- MgLaRhSi2 (space group I-4m2): LDA computed energy gap 0.00 eV
- Sc2Ti4C3 (space group C2/m), in the Zr4Sc2C3 lattice: optPBE-vdW computed energy gap 0.00 eV
- RbCdP (space group P6_3/mmc), in the KCdP lattice: GAM lowest Γ-point phonon frequency excluding acoustic modes (imaginary reported as negative) 50.67 1/cm
- Co2Pt8ZnCd (space group I4/mmm), at 15 GPa: HSE computed energy gap 0.00 eV
- LaCu2GeSi (space group I4mm): r²SCAN c-axis resistivity–mean free path product 13.62 10⁻¹⁶ Ω m²
- double perovskite strontium aluminum niobate, -1% isotropic strain within the (110) plane: HSE06+BSE binding energy E_bind of the lowest momentum-direct exciton 0.689 eV, n(589 nm) with excitonic effects 2.196
- PdLiIn2 (space group Fm-3m): GGA-PBEsol lowest Γ-point phonon frequency excluding acoustic modes (imaginary reported as negative) 123.6 1/cm
- Ba4S3Se (space group Pm-3m): HSE computed direct band gap 3.017 eV
- RbScO2 (space group I-42d), at 3 GPa: LDA average volume per atom 16.9 Å³ per atom [observed: RbScO2 (P63/mmc) at ambient pressure: volume 14.63 Å³/atom (diffraction)]
- Zr2FeRh (space group P4/mmm): GGA-PBEsol lowest Γ-point phonon frequency excluding acoustic modes (imaginary reported as negative) 101.1 1/cm
- Cd3Hg2Zn3S8 (space group P3m1): HSE enthalpy of formation -0.69 eV/atom
- PdAl4Si (space group P4/mmm): AM05 computed energy gap 0.00 eV
- ε-dititanium nitride (space group P4_2/mnm): WC electronic density of states near the Fermi level (within about 0.2 eV) 0.492 states/eV per atom
- Ta4W2Ti3 (space group P-3m1): HSE computed energy gap 0.00 eV
- TiTaCu2 (space group Fm-3m): LDA elastic constant C44 65.36 GPa, isotropic Poisson ratio (VRH) 0.422
- AgTi (space group P-6m2): GGA-PBEsol enthalpy of formation 0.02 eV/atom [observed: AgTi (P4/nmm): formation enthalpy -3.199 kJ/mol (powder, direct synthesis calorimetry)]